First-principles data

- Na2CaSiO4 (P213): r²SCAN ρ_calc 2.89 g/cc, formation energy ΔEcp relative to the most competing phases 65 meV/atom, atomization energy per atom 5.20 eV/atom [lab value: density 2.79 g/cm³ (isometric)]
- CaVB4 (P6/mmm): PBEsol calculated E_gap 0.0 eV
- LiPt2 (Fd-3m): PBEsol ΔHf -0.4 eV/atom
- Nb2O3Ta (No. 123), compare: mixture: RPBE RPBE equilibrium volume 12.87 Å^3/atom, ΔEf (RPBE) -1.839 eV/atom
- Sb2O3 (Iba2): r²SCAN+rVV10 volume per atom 16 Å^3/atom [lab value: Sb2O3 (Fd-3m): volume 17.10 Å³/atom (diffraction)]
- InGa3Se4 (Pm): HSE06 calculated minimum direct energy gap 1.63 eV
- rock-salt CaSe (No. 225): PBEsol, at 300 K with vibrations finite-temperature volume V at 300 K (DFT-PBEsol, vibrations included) 25.65 Å^3/atom
- CuMn7Si13 (No. 9): r²SCAN volume per atom 12 Å^3/atom
- As7Re3 (No. 229): PBEsol, Reuss's bound at 300 K PBEsol-calculated K_Reuss at 300 K 171 GPa
- BiO3Rh (No. 161): HSE06 calculated minimum direct energy gap 2.36 eV
- VBe4C3 (R-3m): the learned potential PET-OMATPES, at its own relaxed structure and not DFT's average atomic volume at the MLIP-relaxed geometry 7.32 Å^3/atom, formation energy (MLIP relaxation, no DFT) -0.311 eV/atom, MLIP E_hull (MLIP-relaxed structure) 63 meV/atom
- AuSb8 (No. 2), wavelength: 633, thickness: 10: r²SCAN, from the optical spectrum conduction-electron plasma energy 4.85 eV